DFT results

- Sn4PbSeTe4 in #107, +2% biaxial strain parallel to (100): PBEsol lowest Γ-point phonon frequency excluding acoustic modes (imaginary reported as negative) -68.24 1/cm
- N in #15: rVV10 shortest N–neighbor distance in the first coordination shell 1.104 Å, longest N–neighbour distance in the first coordination sphere 1.104 Å
- MoTaCSe2 in #156: r2SCAN+D3(BJ) electronic density of states near the Fermi level (within about 0.2 eV) 0.401 states/eV per atom
- Ni2In-type GaPtMn: HSE06 (remark: without LO-TO splitting) top zone-centre optical mode 254 1/cm
- InNiMg in #107, at the lattice parameters of MgPtIn: PBEsol calculated bandgap 0.0 eV
- Re2WS5Te in #156: rVV10 lowest Γ-point phonon frequency excluding acoustic modes (imaginary reported as negative) 16.59 1/cm
- Cr2PbI6 in #12: rVV10 lowest Γ-point phonon frequency excluding acoustic modes (imaginary reported as negative) -55.17 1/cm
- Ga2ZnZr in #123: HSE06 lowest Γ-point phonon frequency excluding acoustic modes (imaginary reported as negative) 127.9 1/cm
- Mn2La2O3Te2 in #139, -2.4% biaxial strain parallel to (100): r2SCAN volume 19 Å³/atom
- TaNb3AsP3 in Pmm2: r2SCAN lowest Γ-point phonon frequency excluding acoustic modes (imaginary reported as negative) 84.35 1/cm
- Be2Cd2SeS3 in Pm: PBEsol electron effective mass 0.23 m_0
- AlPS2TeSe in #1, periodic 1/1 multilayer: RPA@r2SCAN ΔHf -0.5 eV per atom
- CdRh2Al in Fm-3m: RPA@r2SCAN ΔHf -0.6 eV per atom
- K2CdSiTe4 in I-42m: BEEF-vdW (remark: without LO-TO splitting) top zone-centre optical mode 325 1/cm
- Zn2BaAs2 in #123: PET-MAD-S 1.6 (machine-learned potential) (remark: doubtful: it relaxed to a cell whose proportions differ from the given one's by over 8%; without LO-TO splitting) top zone-centre optical mode 187 1/cm
- Rh4As4SO3 in Cm: r2SCAN+D3(BJ)-ATM volume 14 Å³/atom
- MoW2N3 in R32: PET-MAD-S 1.6 (machine-learned potential) lowest Γ-point phonon frequency excluding acoustic modes (imaginary reported as negative) 133.7 1/cm
- ScK2CsP2O8 in #164, +1.2% strain applied along the [11-20] axis: r2SCAN volume 15 Å³/atom [expt.: unstrained ScK2CsP2O8 (P-3m1): volume = 14.72 Å³/atom (293 K, diffraction)]
- Ta2CaO6 in #44: r2SCAN+D3(BJ) calculated smallest direct gap 3.127 eV
- GaAgCs2F6 in #225: EV93 average high-frequency dielectric constant 2.488, orientationally averaged refractive index in the long-wavelength limit 1.577, signed birefringence (nε − nω) 0.000
- SnHfO in #156: PBEsol incompressibility 46 GPa
- ordered Cd0.25Zn0.75S0.625Se0.375 in #156: r2SCAN hole conductivity effective mass (directional harmonic mean) 0.462 m_0
- SnHfS4 in #164, periodic 1/1 multilayer: r2SCAN+D3(BJ) volume 23 Å³/atom
- ordered In0.2Ga0.6Al0.2As in #44: r2SCAN ΔHf -0.5 eV per atom